Simulation summary

Formula & Space group & Case & Functional & Remark & Result & measured \\
\hline
BaIrGe & P4/nmm & +3% biaxial strain in the (001) plane, other dimensions held & PBEsol & - & density of electronic states g(E) within roughly 0.2 eV on either side of the Fermi level 0.771 states/eV per atom; strain energy Es 22.13 meV/atom; average of the two in-plane principal stresses (tension taken as positive) 4.048 GPa & - \\
LiTlZrF6 & P312 & - & MACE-MPA-0 (machine-learned potential) & - & volume 18.4 Å³/atom & - \\
MnFe2Co3 & P4/mmm & -2.4% biaxial strain in the (110) plane & MACE-MPA-0 (machine-learned potential) & - & volume 11.4 Å³/atom & - \\
Mg2La2Ag3AuAl2 & C2 & - & PBEsol & - & min. optical phonon freq. at Γ (imag. as negative) 53.26 1/cm & - \\
LiRhSe2 & R3m & - & PBEsol & - & bulk modulus B0 60 GPa & - \\
Ti2CoGa3 & P4/mmm & - & LDA & - & density of electronic states g(E) within roughly 0.4 eV on either side of the Fermi level 0.783 states/eV per atom; spin polarisation of the electronic states near the Fermi level -4.43 %; largest single-site spin moment (m_max) 0.304 Bohr magnetons & - \\
Ca2Al2Se5 & P-3m1 & - & HSE06+D3 & - & min. optical phonon freq. at Γ (imag. as negative) 35.14 1/cm & - \\
GdTeCl & P4/nmm & - & HSE06 & - & theoretical electronic band gap 0.86 eV & - \\
Sr2Ir2InSi & P4mm & - & r2SCAN & - & density of electronic states g(E) within roughly 0.4 eV on either side of the Fermi level 0.433 states/eV per atom & - \\
MoNi & Pmma & applied [001]–[100] shear of +6.75% & HSE06 & - & min. optical phonon freq. at Γ (imag. as negative) 42.80 1/cm & - \\
ZnTiN2 & P3m1 & - & LDA & - & theoretical Eg^dir 1.371 eV & - \\
disodium peroxide & P6_3/mmc & P = 4.5 GPa & r2SCAN & - & volume 11.3 Å³/atom & NaO (P-62m) at ambient pressure: volume 12.48 Å³/atom (diffraction) \\
Ta2HfVN4 & P4mm & - & HSE06 & - & theoretical electronic band gap 0.00 eV & - \\
YHgGa2Al & F222 & - & PBEsol & - & volume 19.6 Å³/atom & - \\
PtZn2Cu & Cmmm & - & MS-PBEl & - & heat of formation -0.34 eV/atom & - \\
ordered BaSn0.5Ge0.5 & Amm2 & under biaxial strain of +2.25% in the (001) plane & PBEsol & - & volume 35.9 Å³/atom & - \\
YNbGe & P4/nmm & - & PET-MAD-S 1.6 (machine-learned potential) & doubtful: the cell is unstable against strain in DFT & bulk modulus B0 83 GPa & - \\
CdPbGe2P4 & I-4 & - & MS2 & doubtful: it includes the strain energy of another functional's geometry & heat of formation 0.10 eV/atom & - \\
CaLaRuNi & Amm2 & - & optB88-vdW & doubtful: it includes the strain energy of another functional's geometry & heat of formation -0.15 eV/atom & - \\
antifluorite potassium monoxide & - & - & HSE06 & - & theoretical Eg^dir 3.650 eV & - \\
LaPd2Ga & P6_3/mmc & lattice parameters set to ScPd2Ga values & PBEsol & - & density of electronic states g(E) within roughly 0.2 eV on either side of the Fermi level 0.450 states/eV per atom & - \\
HfZrB4 & P6/mmm & - & r2SCAN & - & a 3.151 angstrom; length of lattice vector c 7.035 angstrom; mass per unit volume 8.591 g/cm^3; mean nearest-neighbour distance 2.056 angstrom & - \\
Sc2SSe2 & Immm & - & PET-OMat-S+D3(BJ) (machine-learned potential) & - & volume 22.2 Å³/atom & - \\
GaN & P42/mnm & - & PBEsol & - & min. optical phonon freq. at Γ (imag. as negative) 76.76 1/cm; orientation-averaged phonon thermal conductivity at room temperature 138.7 W/mK; phonon thermal conductivity κph in the plane normal to c at room temperature 125.2 W/mK; κL along the c axis at room temperature 165.8 W/mK; orientation-averaged phonon thermal conductivity at room temperature for isotopically pure material 149.4 W/mK & GaN (P63mc): thermal conductivity 2 W/(cm K) (single crystal, 1e+18 carriers per cm³, in the basal plane, 298 K, n-type, laser flash), thermal conductivity 2 W/(cm K) (single crystal, 1e+18 carriers per cm³, along c, 298 K, n-type, laser flash); GaN (wurtzite, P63mc): thermal conductivity 2.25 W/(cm K) (300 K) \\